Within r2SCAN+rVV10, Cs2P3 (Fmmm) is found to have a V/N of 35.0 Å³/atom. When it is measured, the volume is 35.29 Å³/atom (diffraction).
CuTe2I (P1, triclinic) was studied in HSE06+D3, where its V/N equals 29.1 Å³/atom. In the lab, CuTe2I (P21/c) shows a volume of 30.99 Å³/atom (diffraction).
Within r²SCAN, CsRbAu (Cmcm) is found to have a V/N of 63.1 Å³/atom.
Within r2SCAN+rVV10, BaGa2Se4 (I422) is found to have a V/N of 28.5 Å³/atom.
Within HSE, chalcopyrite CuBSe2 is found to have a V/N of 17.0 Å³/atom.
Within r2SCAN+rVV10, Rb2S3 (Cmc21, orthorhombic) is found to have a V/N of 29.4 Å³/atom. When it is measured, the volume is 30.28 Å³/atom (diffraction).
half-Heusler TaRuSb was studied in r²SCAN, where its V/N equals 19.4 Å³/atom.
Within GGA-PBEsol, Ni3CdInS2 (R-3m, rhombohedral) is found to have a V/N of 15.6 Å³/atom.